Calculated properties

Cr3Co3B4 [Amm2] / r²SCAN+SOC / anisotropy constant K 0.18 MJ/m³ / MAE 0.020 meV per magnetic atom / μ₀H_a 1.3 T / magnetic hardness parameter 1.36 / theoretical limit of the magnetic energy product (BH)_max 25 kJ/m³
B-Ta2O5 [C2/c], Ti on Ta's site / DD-RSH-CAM / E$_{CBM}$ - E(2-/-) 1.09 eV
monoclinic Mg$_2$In$_8$Sn [C2/m] / r2SCAN / formation energy relative to the convex hull 67 meV/atom
rhombohedral Sc$_4$Ir$_2$Cu [R$\bar{3}$m], 193Ir Mössbauer spectrum / r2SCAN / Ir Mössbauer ΔE$_Q$ 0.42 mm/s / principal EFG component V$_{zz}$ at the Ir site 2.75 ×10²¹ V/m² / asymmetry parameter η of the Ir EFG tensor 0.00
amorphous Bi52Ta48 oxide / r2SCAN (remark: a learned potential made the glass) / static relative permittivity ε$_r$ 27.599
orthorhombic Y$_4$GeO$_8$ [Pnma], aluminum atom occupying a germanium lattice site, in the growth that favours it most / r²SCAN with HSE06 band edges (remark: further charges may be stable) / ΔE$_f$(q = -1) with the Fermi energy at the VBM 2.45 eV
monoclinic LiAg$_5$F$_8$ [C2] / r²SCAN shifted to the HSE06 gap / index of refraction at 589 nm 1.10
monoclinic BaHfS$_3$ [C2/m] / r²SCAN+rVV10 shifted to the HSE06 gap / absorption coefficient at 589 nm from direct transitions 13 per μm
orthorhombic SrLaPtAu [Amm2], 197Au Mössbauer spectrum / r2SCAN / Au Mössbauer ΔE$_Q$ 1.52 mm/s / principal EFG component V$_{zz}$ at the Au site 13.8 ×10²¹ V/m² / asymmetry parameter η of the Au EFG tensor 0.48
trigonal NaYHgCl$_6$ [P$\bar{3}$1c] / r²SCAN+rVV10 / principal EFG component V$_{zz}$ at the Hg site 1.52 ×10²¹ V/m² / asymmetry parameter η of the Hg EFG tensor 0.00 / Hg quadrupolar coupling constant C$_Q$ (absolute value) 14.2 MHz / highest Hg NQR frequency 7.09 MHz
Ba2HfTiO6 [P4mm], Hf on Ba's site, in the growth that favours it most / r²SCAN with HSE06 band edges (remark: further charges may be stable) / defect formation enthalpy with the Fermi energy at midgap -0.03 eV
monoclinic Ba$_4$Pd$_2$Zn$_3$ [C2/m] / r2SCAN / plasma frequency 2.13 eV / Fermi velocity v$_F$ (rms) 2.98 ×10⁵ m/s / ρλ 34.8 ×10⁻¹⁶ Ω m² / smallest principal plasma frequency 1.61 eV / highest plasma frequency ω$_p$ in any direction 2.54 eV / electrical resistivity times electron mean free path (ρ·λ) for transport along the best axis 25.7 ×10⁻¹⁶ Ω m²
tetragonal AlInAs$_2$(001) [zincblende (100)]/chalcopyrite MgGeAs$_2$(001) / r²SCAN+rVV10 with dielectric-dependent hybrid r²SCAN band edges (remark: not checked against measurements) / valence band discontinuity ΔE$_v$ (positive if higher in AlInAs$_2$) 0.01 eV / conduction band discontinuity ΔE$_c$ (positive if higher in AlInAs$_2$) -0.09 eV
orthorhombic Ag$_2$CdGeS$_4$ [Pna2$_1$] / r2SCAN / upper bound on the polar well depth 150 meV/atom / ideal polarisation reversal field (upper limit) 48.7 MV/cm
cubic La$_3$Au$_3$Sb$_4$ [I$\bar{4}$3d] / GW (G0W0@r²SCAN) / calculated electronic band gap 0.86 eV [experiment: band gap 0.15 eV (polycrystal, optical reflectivity)]
K2NiF4-type Sr$_2$TiO$_4$, on the r2SCAN structure / evGW0 / calculated electronic band gap 4.25 eV [experiment: band gap 3.52 eV (powder, 295 K, diffuse reflectance)]